First-principles data

Within HLE17, B8 MgTe (-0.5% uniaxial strain along [1-100]) is found to have an effective mass of electrons of 0.31 m_0. Ir7 Si6 Y4 (No. 229) was studied in DFT-PBEsol, where its formation enthalpy equals -1.06 eV atom⁻¹. Within DFT (LDA), Cd1 Hf1 Pd2 (No. 225) is found to have a D(E) averaged from about 0.2 eV below to about 0.2 eV above E_F of 0.548 states/eV per atom, an average electron speed at the Fermi level of 5.737 10⁵ m/s, a G_Hill of 39.98 GPa, an aggregate Young's modulus Y (VRH) of 111.5 GPa, a single-crystal elastic constant C11 of 194.5 GPa and a single-crystal elastic constant C12 of 166.8 GPa. Within HSE06+D3(BJ), S7 Se1 Ti2 Zr2 (No. 156) (on the lattice of Hf2Zr2S7Se) is found to have a strong-absorption onset (α = 10 μm⁻¹) of 1.722 eV, a R at 589 nm of 34.56 %, a refractive index at a wavelength of 589 nm of 3.745, an extinction coefficient at 589 nm of 0.613, a refractive index at a wavelength of 193 nm of 1.887 and an extinction coefficient at 193 nm of 1.771. Al5 In1 Sb6 (No. 6) (+1% biaxial strain in the (001) plane, other dimensions held) was studied in DFT (LDA) (remark: doubtful: the result may have an error that comes from the set-up or the analysis), where its effective mass of electrons equals 0.15 m_0. Within DFT-r2SCAN, Gd1 K1 Se2 (No. 166) (on the lattice of GdTlSe2) is found to have a bulk modulus K of 38 GPa. N4 V1 (No. 2) was studied in MS1 (remark: not the ground state; doubtful: it includes the strain energy of another functional's geometry), where its formation enthalpy equals 0.24 eV atom⁻¹. Within r²SCAN+rVV10, S1 Se2 Te3 Zr3 (No. 156) is found to have a D(E) averaged from about 0.2 eV below to about 0.2 eV above E_F of 0.182 states/eV per atom. Within DFT-HSE06, Ba1 Ca3 Cu2 Rh6 (No. 160) (-3.6% uniaxial strain along [0001]) is found to have a theoretical bandgap of 0.00 eV. As1 Br6 In1 Rb2 (No. 148) was studied in PBE0, where its theoretical bandgap equals 1.77 eV. Within BEEF-vdW, Pt3 Ti2 (No. 63) (on the lattice of Ti2Ni3) is found to have a theoretical bandgap of 0.00 eV. Pt2 S2 Se4 Sn1 (No. 156) (-0.75% uniaxial strain along [0001]) was studied in HSE06+D3(BJ), where its volume per atom equals 20.0 A^3/atom. Ca1 Co8 Sn4 Sr1 (No. 97) was studied in DFT-PBEsol, where its D(E) averaged from about 0.4 eV below to about 0.4 eV above E_F equals 1.188 states/eV per atom, its DOS spin polarization near E_F equals -47.28 % and its maximum local spin moment equals 1.176 μB. Within BEEF-vdW, Cl2 H1 K1 (No. 166) is found to have a single-crystal elastic constant C11 of 13.00 GPa, a single-crystal elastic constant C12 of 8.98 GPa, a single-crystal elastic constant C13 of 11.34 GPa, a single-crystal elastic constant C33 of 27.38 GPa and a single-crystal elastic constant C44 of -0.05 GPa. Within r²SCANh, NbVO5 (Cc) (+3% uniaxial strain along [010]) is found to have a theoretical direct band gap of 3.243 eV. Within TPSS, Cr (Im-3m) (+1% biaxial strain in the (001) plane) is found to have a volume per atom of 11.3 A^3/atom. As measured, unstrained Cr (Im-3m) has a volume of 11.99 Å³/atom (diffraction).